[r²SCAN] Ni₂Hf₀.₅Ta₀.₅Al (Fm3̄m), disordered solid solution: mean atomic volume = 13.4 Å3/atom
[r²SCAN] β-TiCu₃: mean atomic volume = 12.6 Å3/atom
[r²SCAN] Nb₂Ga₀.₇₅Sn₀.₂₅C (P6₃/mmc), disordered solid solution: mean atomic volume = 14.8 Å3/atom
[r²SCAN] SrHf0.75Ru0.25O3 (I4/mcm), random alloy (remark: The cell didn't keep the structure that is given, since the atoms of one kind of site moved 0.27 Å together, so its values are those of a distorted form): mean atomic volume = 13.3 Å3/atom
[r²SCAN+rVV10] Pb0.75Mn0.25S (Fm-3m), random alloy: mean atomic volume = 24.1 Å3/atom
[r²SCAN] Cu2O3 (R-3c): mean atomic volume = 9.4 Å3/atom
[r²SCAN+rVV10] CuAlTe0.75Se1.25 (I-42d), random alloy: mean atomic volume = 23.4 Å3/atom
[r²SCAN+rVV10] TaS₃ (P2₁/m): mean atomic volume = 18.1 Å3/atom; vs experiment: TaS3 (C2/m): volume 19.46 Å³/atom (293 K, diffraction)
[r²SCAN+rVV10] CsDyS₄ (P4/nbm): mean atomic volume = 25.1 Å3/atom
[r²SCAN+U+rVV10] Tl₂CoBr₂F₂ (C2/m): mean atomic volume = 22.9 Å3/atom
[r²SCAN+U] Sr₂V₀.₇₅Mn₀.₂₅O₄ (I4/mmm), disordered solid solution: mean atomic volume = 13.3 Å3/atom
[r²SCAN] V6C5 (P3112): mean atomic volume = 9.7 Å3/atom; vs experiment: volume 9.79 Å³/atom (diffraction)